Ti4ZrS5Se5 in P3m1, #156
functional: r2SCAN+rVV10
volume per atom: 21.4 A^3/atom

cubic rhenium(VI) oxide, at 3 GPa
functional: SOGGA
volume per atom: 13.2 A^3/atom
experiment: ReO3 (Pm-3m) at ambient pressure: volume 13.02 Å³/atom (diffraction)

Cd5S2SeTe2 in R3m, #160
functional: Stillinger-Weber (force field)
volume per atom: 28.8 A^3/atom

B8 barium monoxide, (11-20) biaxial strain, ε = -2%
functional: MACE-MPA-0 (machine-learned potential)
volume per atom: 21.2 A^3/atom

MgCd2S3 in Immm, #71
functional: r2SCAN
volume per atom: 19.5 A^3/atom

Zr3PdAu5Al3 in Imm2, #44
functional: HSE03
volume per atom: 17.8 A^3/atom

Cu2SnTe3 in Imm2, #44, (001) biaxial strain, ε = -0.8%
functional: PET-MAD-S 1.6 (machine-learned potential)
volume per atom: 28.6 A^3/atom

HfTi2CuAu2Al3 in Amm2, #38
functional: r2SCAN
volume per atom: 16.6 A^3/atom

InGa6P4Sb3 in Cm, #8
functional: r2SCAN+rVV10
volume per atom: 24.1 A^3/atom

In2AlGaS4 in Cm, #8, (010) biaxial strain, ε = +0.5%
functional: PBEsol
volume per atom: 23.3 A^3/atom

LaLi2InO4 in P-3m1, #164
functional: r2SCAN+D3(BJ)-ATM
volume per atom: 15.6 A^3/atom

GePb5C2 in R3m, #160
functional: r2SCAN
volume per atom: 25.6 A^3/atom

Y3SbAsSe in C2, #5
functional: r2SCAN
volume per atom: 26.2 A^3/atom

Sc2Co in I4/mcm, #140
functional: HSE06
volume per atom: 18.5 A^3/atom
experiment: volume 19.04 Å³/atom (diffraction)

tantalum(IV) selenide (TaSe2) in R-3m, #166, under uniaxial strain of -0.75% in the [11-20] direction
functional: r2SCAN+D3(BJ)
volume per atom: 22.3 A^3/atom
experiment: unstrained TaSe2 (P63/mmc): volume 21.67 Å³/atom (diffraction)

TiAu2 in P4/nmm, #129
functional: vdW-DF-C09
volume per atom: 16.7 A^3/atom
experiment: TiAu2 (I4/mmm): volume 16.74 Å³/atom (diffraction)

K2NaSb in F-43m, #216
functional: mBEEF
volume per atom: 33.4 A^3/atom

BeZn4SeTe4 in Imm2, +1.5% biaxial strain in the (001) plane
functional: PET-OMAD-S+D3(BJ) (machine-learned potential)
volume per atom: 24.9 A^3/atom

Ga4P3As in P3m1, -0.5% biaxial strain in the (11-20) plane
functional: PBEsol
volume per atom: 20.6 A^3/atom

PdPtAgZn in I4/mmm, #139
functional: PBEsol
volume per atom: 14.7 A^3/atom

ZrCuIn in P63mc, #186
functional: HSE12s
volume per atom: 19.1 A^3/atom

barium zinc oxide (BaZnO2) in Cmcm, #63, (001) biaxial strain, ε = -0.5%
functional: PET-OMAD-S (machine-learned potential)
volume per atom: 15.1 A^3/atom
experiment: unstrained BaZnO2 (P3121): volume 16.84 Å³/atom (diffraction)

VRu2Zn in Fm-3m, #225, at 10 GPa
functional: SCAN+rVV10
volume per atom: 12.6 A^3/atom

Bi2In2SO5 in P1, #1
functional: PBEsol
volume per atom: 16.3 A^3/atom